First-principles data

When NpNi2Si2 (space group I4/mmm, no. 139) is calculated with HSE06, the D(E) averaged from about 0.4 eV below to about 0.4 eV above E_F is 0.579 states/eV per atom and the spin polarization around the Fermi energy is -13.69 %.
We ran PBEsol on Pb3Cd2Se5 (space group R-3m, no. 166) (ε_[11-20] = +1%, uniaxial) (remark: doubtful: the gap is so narrow that the bands may be inverted) and found that its m_h* (harmonic average over directions) is 0.218 m_e.
When MnAl2B2 (space group P4/mbm, no. 127) is calculated with PBEsol (remark: without LO-TO splitting), the maximum zone-center phonon frequency (no LO-TO splitting) is 783 1/cm.
We ran PBEsol on Lu5CSe4 (space group I4, no. 79) (in the unit cell of La5CSe4) and found that its D(E) averaged from about 0.2 eV below to about 0.2 eV above E_F is 0.621 states/eV per atom, its second-order elastic constant C11 is 18.04 GPa, its second-order elastic constant C12 is 2.22 GPa, its second-order elastic constant C13 is 4.78 GPa, its second-order elastic constant C33 is 0.71 GPa and its second-order elastic constant C44 is 20.80 GPa.
We ran r²SCAN on Pd2AgCu2In (space group P3m1, no. 156) (in the unit cell of Ni2AgCu2In) and found that its D(E) averaged from about 0.2 eV below to about 0.2 eV above E_F is 0.289 states/eV per atom.
When SnPt2MoTe8 (space group P2/m) is calculated with rev-vdW-DF2, the volume is 27 A^3/atom.
When MnAl6 (space group Cmcm) (+3.6% shear strain between [001] and [100]) is calculated with HISS, the D(E) averaged from about 0.4 eV below to about 0.4 eV above E_F is 0.206 states/eV per atom.
We ran PBEsol on FePt2Ni6 (space group C2/m, no. 12) and found that its enthalpy of formation is -0.1 eV/atom.
We ran PBEsol on KZn2BO3F2 (space group R32, no. 155) and found that its incompressibility is 23 GPa.
When TiB (space group Pnma, no. 62) is calculated with r²SCAN, the unit cell dimension a is 6.104 angstrom, the unit-cell parameter b is 3.047 angstrom, the unit-cell parameter c is 4.556 angstrom, the density is 4.599 g/cm^3 and the average nearest-neighbor distance is 2.080 angstrom. Experiment gives TiB (Pnma) a = 6.14, b = 3.06, c = 4.57 Å (polycrystal, Debye-Scherrer X-ray powder diffraction, on the paper's own axes) and a density of 4.5 g/cm³.
We ran rVV10 on C10Br8N2 (space group P21/c, no. 14) (remark: doubtful) and found that its m_h* (harmonic average over directions) is 3.297 m_e.
We ran MACE-MPA-0 (machine-learned potential) on HfTiSi2O8 (space group P3, no. 143) and found that its enthalpy of formation is -3.1 eV/atom.
We ran rSCAN on Cs2TlAs (space group Amm2, no. 38) and found that its calculated bandgap energy is 0.5 eV.
When MnGa2Se4 (space group I-4) (-0.5% uniaxial strain along [001]) is calculated with MACE-MPA-0 (machine-learned potential), the strain energy per atom is 0.064 meV per atom and the σ (uniaxial, tension positive) is -0.155 GPa.
We ran PET-OMat-S (machine-learned potential) on Mn5Ga2Sn (space group I-4m2) (remark: not the ground state) and found that its VRH shear modulus G is 63.15 GPa, its E_VRH is 150.8 GPa, its highest Gamma-point phonon wavenumber of the calculated cell is 260.9 1/cm, its ν_H is 0.194, its polycrystalline longitudinal sound velocity is 4.552 km s⁻¹ and its v_t (polycrystal) is 2.806 km s⁻¹.
When Li2BaAsP (space group I4mm, no. 107) is calculated with PET-MAD-S 1.6 (machine-learned potential), the volume is 21 A^3/atom.
We ran PET-OMAD-S (machine-learned potential) on ScNiAl2 (space group Cmcm, no. 63) (ε_[100] = +2.4%, uniaxial) and found that its strain energy per atom is 2.616 meV per atom and its σ (uniaxial, tension positive) is 2.509 GPa.
When AgCuIn (space group P-6m2, no. 187) (at a pressure of 3 GPa) is calculated with r²SCAN, the unit cell dimension a is 4.567 angstrom, the unit-cell parameter c is 11.04 angstrom, the density is 9.534 g/cm^3, the average nearest-neighbor distance is 2.646 angstrom, the minimum first-shell distance around In is 2.637 angstrom and the longest In–X distance (X = first-shell neighbor) is 3.034 angstrom.
We ran mBJ on CaBi2O6 (space group P-31m) and found that its m_h* (harmonic average over directions) is 5.057 m_e.
When LaNiO6Cl (space group P312, no. 149) is calculated with PBEsol (remark: not the ground state; doubtful), the effective mass of electrons is 1.92 m_e.
When Ag2CoI4 (space group P-42m) (spins 120° spiral) is calculated with HSE06, the calculated bandgap energy is 2.8 eV.
When Sr2Mg2SiGe (space group P21/m, no. 11) is calculated with r²SCAN+SOC (remark: doubtful: it includes the strain energy of another functional's geometry), the total-energy difference E − E(ordered P4mm) is -0.020 meV per atom.
We ran LDA on KNaSr2Cl6 (space group R3, no. 146) (-2.4% equibiaxial strain in (10-10), other strain components zero) (remark: doubtful) and found that its m_h* (harmonic average over directions) is 1.504 m_e.
When Ta3Ti2W3 (space group Immm, no. 71) (ε_[001] = +0.8%, uniaxial) is calculated with r²SCAN, the unit cell dimension a is 3.224 angstrom, the unit-cell parameter b is 4.526 angstrom, the unit-cell parameter c is 18.52 angstrom, the density is 14.62 g/cm^3, the average nearest-neighbor distance is 2.734 angstrom and the minimum first-shell distance around W is 2.690 angstrom.
When Mg2ZnCdSeTe3 (space group Pm) is calculated with r²SCAN, the effective mass of electrons is 0.17 m_e.
We ran SCAN on LiSeAsS (space group Cm, no. 8) (biaxial ε_∥ = -0.5%, (100) plane) and found that its strain energy per atom is 0.378 meV per atom and its avg. in-plane stress (+ = tension) is -0.473 GPa.
We ran PBEsol on YCoGe (space group P63/mmc) and found that its second-order elastic constant C33 is 92.76 GPa, its second-order elastic constant C44 is 61.78 GPa, its ν_H is 0.328, its polycrystalline longitudinal sound velocity is 4.822 km s⁻¹, its v_t (polycrystal) is 2.439 km s⁻¹ and its Debye temperature from elastic constants is 314.1 K.
We ran PET-OMat-S (machine-learned potential) on HfCo4Ga3 (space group I4/mmm, no. 139) and found that its incompressibility is 164 GPa.
When CaPb4S5 (space group I4/m, no. 87) is calculated with PET-OMat-S (machine-learned potential), the enthalpy of formation is -0.9 eV/atom.
We ran r²SCAN on η-AuSn4 (space group Ccce, no. 68) (ε_[100] = +1.2%, uniaxial) and found that its longest Au–X distance (X = first-shell neighbor) is 2.901 angstrom and its average lateral strain is -0.425 %.
When Tl2MgH4 (space group I4/mmm, no. 139) is calculated with r²SCAN, the volume is 15 A^3/atom.
When Al4Nb3C6 (space group R-3m, no. 166) is calculated with OFR2, the calculated bandgap energy is 0.0 eV.